Calculated properties

NbRu2Al in Fm-3m / PBE / average volume per atom 15 Å3/atom; vs measured: volume 14.43 Å³/atom (diffraction)
In<sub>5</sub>NP<sub>3</sub>As in Imm2 / r²SCAN / average volume per atom 24 Å3/atom
CoFe in Cmmm, at a pressure of 6 GPa / PBEsol / average volume per atom 11 Å3/atom; vs measured: CoFe (Pm-3m) at ambient pressure: volume 11.66 Å³/atom (diffraction)
HfZrTi<sub>2</sub>Si<sub>8</sub> in C222 / PBEsol / average volume per atom 15 Å3/atom
Sn<sub>2</sub>S<sub>3</sub>Se in Ima2, +1% biaxial strain parallel to (001) / PBE / average volume per atom 26 Å3/atom
NaCuSnN<sub>2</sub> in P-4m2 / PBE / average volume per atom 16 Å3/atom
NbWSe<sub>3</sub>Te in P3m1 / rev-vdW-DF2 / average volume per atom 22 Å3/atom
γ-germanium telluride, +2% biaxial strain parallel to (001) / r²SCAN+rVV10 / average volume per atom 28 Å3/atom; vs measured: unstrained GeTe (Fm-3m): volume 27.27 Å³/atom (diffraction)
MgZn<sub>4</sub>O<sub>5</sub> in C2/m, ε_[001] = +0.75%, uniaxial / PBEsol / average volume per atom 10 Å3/atom
AgCuAu<sub>2</sub>Sn<sub>2</sub> in Immm, ε_[001] = +0.75%, uniaxial / PBE+D3(BJ) / average volume per atom 19 Å3/atom
Li2FeP2Te6 in P312 / PBEsol / average volume per atom 25 Å3/atom
NbW<sub>2</sub>Mo in Pmmm / PBEsol / average volume per atom 16 Å3/atom
SrTiO<sub>2</sub>Se in Pmm2 / LDA (remark: doubtful) / average volume per atom 17 Å3/atom
Zr<sub>3</sub>Se in P6<sub>3</sub>22 / PBEsol / average volume per atom 23 Å3/atom
ScBN<sub>2</sub> in Cm, -1% biaxial strain parallel to (001) / PBE / average volume per atom 10 Å3/atom
RhCo3Ni4Al8 in P4/mmm, +1.2% uniaxial strain along [001] / PET-OMAD-S (machine-learned potential) / average volume per atom 12 Å3/atom
TaP (tantalum phosphide) in P-6m2 / optB88-vdW / average volume per atom 16 Å3/atom
FePtPdNi in Pmmm, +1.5% biaxial strain parallel to (010) / PBEsol / average volume per atom 13 Å3/atom
Hf<sub>3</sub>TiS<sub>8</sub> in I-42m / PET-OMAD-S (machine-learned potential) / average volume per atom 20 Å3/atom
Ni<sub>2</sub>GaAl in P4/mmm, -1% biaxial strain parallel to (110) / LDA / average volume per atom 11 Å3/atom
InZn<sub>3</sub> in Pmm2 / PBEsol / average volume per atom 17 Å3/atom
SiGe in Cc, -1% biaxial strain parallel to (010) / Tersoff (force field) / average volume per atom 21 Å3/atom
SrTiO<sub>3</sub> (STO) in P4mm / PBE+SOC / average volume per atom 12 Å3/atom; vs measured: SrTiO3 (Pm-3m): volume 11.91 Å³/atom (diffraction)
CsAgO in I4/mmm / PET-OMAD-S (machine-learned potential) / average volume per atom 26 Å3/atom; vs measured: volume 26.96 Å³/atom (diffraction)